Computed values

Task: estimate the DFT (PBEsol) result for PtI2Br in C2/c (-1% biaxial strain in the (001) plane) (remark: doubtful: it relaxed to a cell whose proportions differ from the given one's by over 8%).
Answer: V/N 30 Å³ per atom

Task: estimate the SevenNet-l3i5 (machine-learned potential) result for PdCoPt₄ in Pmmm.
Answer: V/N 15 Å³ per atom

Q: What does MACE-MPA-0 (machine-learned potential) give for Mg₃Pd₄Ga₂ in P-3m1 (-1.2% biaxial strain in the (0001) plane)?
A: The V/N is 16 Å³ per atom.

Q: What does DFT (PBEsol) give for TaWHf₂C₄ in C2/m?
A: The V/N is 11 Å³ per atom.

Task: estimate the MS-B86bl result for Cr₃Fe₃Ge₂ in R32 (remark: doubtful).
Answer: V/N 12 Å³ per atom

Task: estimate the PET-OMat-S+D3(BJ) (machine-learned potential) result for SnGe₂SSe₅ in Cm (+0.8% biaxial strain in the (001) plane).
Answer: V/N 23 Å³ per atom

Q: What does DFT (LDA) give for Sc₂FeGa₄Sn₂ in I4/mmm (+1.5% biaxial strain in the (001) plane)?
A: The V/N is 18 Å³ per atom.

Task: estimate the r2SCAN+rVV10 result for TiCl₂ in Fmm2 (+1% biaxial strain in the (010) plane).
Answer: V/N 20 Å³ per atom

Q: What does hybrid DFT (HSE06) give for β1-K₂UF₆?
A: The V/N is 16 Å³ per atom.
In the lab, K2UF6 (P-62m) shows a volume of 15.49 Å³/atom (diffraction).

Task: estimate the SevenNet-l3i5 (machine-learned potential) result for Ru2BC in P-6m2.
Answer: V/N 10 Å³ per atom

Q: What does DFT (PBEsol) give for ScNi2 in Fd-3m (+1% uniaxial strain along [001])?
A: The V/N is 13 Å³ per atom.
In experiments on unstrained ScNi2 (Fd-3m), the volume is 13.84 Å³/atom (diffraction).

Q: What does DFT (r2SCAN) give for MoGaO₄ in Cmmm?
A: The V/N is 10 Å³ per atom.

Q: What does hybrid DFT (HSE06) give for Ag8Ni in I4/mmm?
A: The V/N is 17 Å³ per atom.

Q: What does DFT (PBEsol) give for Sr₃Sc₂HfO₉ in P-3m1?
A: The V/N is 14 Å³ per atom.

Q: What does DFT (PBEsol) give for FePt₅ in C2/m (+2% biaxial strain in the (100) plane)?
A: The V/N is 15 Å³ per atom.

Q: What does MACE-MPA-0 (machine-learned potential) give for ordered Ba₂HgAs₀.₅P₁.₅ in P1 (Cm order with 31% unlike pairs)?
A: The V/N is 32 Å³ per atom.

Q: What does DFT (PBEsol) give for Sr₃Au₂Sn₃Pb in P-1 (P1 order with 0% unlike pairs)?
A: The V/N is 28 Å³ per atom.

Q: What does DFT (PBEsol) give for ordered GaP₀.₅As₀.₅ in P3m1?
A: The V/N is 21 Å³ per atom.

Task: estimate the DFT (r2SCAN) result for ordered Mg₀.₅Cd₀.₅S in Pmc2₁.
Answer: V/N 24 Å³ per atom

Q: What does DFT (PBEsol) give for HfV2WO10 in P4 (at 5 GPa)?
A: The V/N is 12 Å³ per atom.

Q: What does mBEEF give for alpha-GaAgO₂ in R-3m?
A: The V/N is 12 Å³ per atom.
In the lab, GaAgO2 (Pna21) shows a volume of 13.59 Å³/atom (293 K, diffraction).

Q: What does DFT (r2SCAN) give for Mg₆Rh₂Pt in P-3m1?
A: The V/N is 17 Å³ per atom.

Task: estimate the PET-OMat-S (machine-learned potential) result for CaHfCl₆ in R-3.
Answer: V/N 29 Å³ per atom

Task: estimate the rev-vdW-DF2 result for C₈H₆O₄ in P-1 (at 2 GPa).
Answer: V/N 8 Å³ per atom
In experiments on C8H6O4 (P-1) at ambient pressure, the volume is 9.85 Å³/atom (298 K, diffraction).

Q: What does r2SCAN+rVV10 give for MgSb₂O₆ in P-31m?
A: The V/N is 12 Å³ per atom.
When MgSb2O6 (P42/mnm) is measured, the volume is 10.97 Å³/atom (diffraction).

Q: What does MACE-MPA-0+D3(BJ) (machine-learned potential) give for CaZnAsI in R-3m?
A: The V/N is 27 Å³ per atom.

Q: What does AM05 give for Pb2NbSnO6 in P4/mmm?
A: The V/N is 14 Å³ per atom.

Q: What does DFT (PBEsol) give for CaMgPH in P6₃mc?
A: The V/N is 18 Å³ per atom.

Task: estimate the HSE06+D3 result for BaAs₂O₄ in R-3m.
Answer: V/N 17 Å³ per atom

Q: What does DFT (PBEsol) give for ordered In₀.₅Ga₀.₅P in P3m1 (-4.5% biaxial strain in the (0001) plane)?
A: The V/N is 21 Å³ per atom.

Task: estimate the DFT (r2SCAN) result for ordered Zr₀.₅Ti₀.₅N in C2.
Answer: V/N 11 Å³ per atom

Q: What does DFT (PBEsol) give for FeO₂I in C2/m?
A: The V/N is 14 Å³ per atom.